Simulation summary

When O6PbTeTi (P312) is calculated with SevenNet-0 (machine-learned potential), the Hill-averaged shear modulus GH is 35.81 GPa, the Hill-averaged Young's modulus is 94.14 GPa, the second-order elastic constant C11 is 179.3 GPa, the second-order elastic constant C12 is 89.62 GPa, the second-order elastic constant C13 is 49.56 GPa and the second-order elastic constant C33 is 90.46 GPa.

We ran DFT (LDA) on K2InLiTeSe (I212121) (on the lattice of K2NaLiTeSe) and found that its density of electronic states g(E) within roughly 0.4 eV on either side of the Fermi level is 0.211 states/eV per atom.

When CdHg3S2Te2 (Amm2) is calculated with DFT (r2SCAN), the wavenumber of the lowest-lying optical phonon at the Brillouin zone centre (negative if imaginary) is 14.78 cm-1.

We ran optB88-vdW on AlN (F-43m) (+1% biaxial strain parallel to (001)) and found that its mean atomic volume is 10.9 A^3/atom. In the lab, unstrained AlN (P63mc) shows a volume of 10.43 Å³/atom (diffraction).